DFT results

the AuV(100) surface (P2$_1$/m) (5.5 Å film) was studied in DFT (r2SCAN), where its density of states within about 0.2 eV of the Fermi level equals 0.864 states/eV per atom. Within TM, RuPrSi (P4/nmm) is found to have a density of states within about 0.4 eV of the Fermi level of 1.567 states/eV per atom, a spin polarisation near the Fermi level of 57.14 % and a largest spin moment on one atom of 2.076 μB. In experiments on RuPrSi (P4/nmm), the ordered moment is 2.67 μB (for Pr, by neutron diffraction).